First-principles data

crystal	symmetry	case	method	remark	result	lab value
ordered W0.5Mo0.5S0.5Se1.5	Cm, #8	+5.4% shear, axes [010] and [100]	PET-OMat-S+D3(BJ) (machine-learned potential)	-	elastic strain energy 3.394 meV atom⁻¹; shear stress 1.019 GPa	-
Ga2Sb3N4As	Imm2, #44	-	r2SCAN meta-GGA	-	theoretical band gap 0.0 eV	-
rhombohedral LaAlO3	-	-	GGA-PBEsol	-	min. optical phonon freq. at Γ (imag. as negative) 25.85 1/cm; mean clamped-ion dielectric constant 4.755	electronic permittivity = 4.51 (perovskite, single crystal, FTIR reflectivity with factorized TO-LO fit)
Ag2PdSn	P3m1	-	GGA-PBEsol	doubtful	average Fermi velocity 7.855 10⁵ m/s	-
Zn2InAl3O8	Cm	-	MACE-MPA-0+D3(BJ) (machine-learned potential)	-	average volume per atom 11 Å3/atom	-
cubic SrSnO3	Pm-3m, #221	-	r2SCAN meta-GGA	doubtful	directional harmonic mean hole mass ⟨1/mh*⟩⁻¹ 1.028 m_e	-
rhombohedral BaTiO3	R3m	-	BLYP	-	theoretical band gap 2.7 eV	BaTiO3 (perovskite): band gap = 3.2 eV (approximate, undoped)
CuZn5O6	P3m1, #156	-	vdW-DF-C09	-	magnetic moment per atom 0.0 Bohr magnetons per atom	-
monoclinic WO3	P21/c	+1.5% biaxial strain in the (001) plane	GGA-PBE	-	longest O–neighbour distance in the first coordination sphere 2.033 Å; lattice strain Δd/d0 of the (001) planes -2.191 %	-
YIn4N5	I4/m, #87	-	GGA-PBE	-	single-crystal elastic constant C13 105.2 GPa; single-crystal elastic constant C33 231.7 GPa; single-crystal elastic constant C44 109.0 GPa; Poisson's ratio νH in the Hill approximation 0.254; speed of sound (longitudinal, polycrystalline) 6.017 km s⁻¹; polycrystalline transverse sound velocity 3.455 km s⁻¹	-
ordered TiS1.5Se0.5	-	nanosheet, lattice parameters set to Hf2S3Se values	HSE06 hybrid DFT	-	VBM depth below vacuum 6.6 eV	-
WMo2VTe8	Pm, #6	-	rev-vdW-DF2	-	average volume per atom 26 Å3/atom	-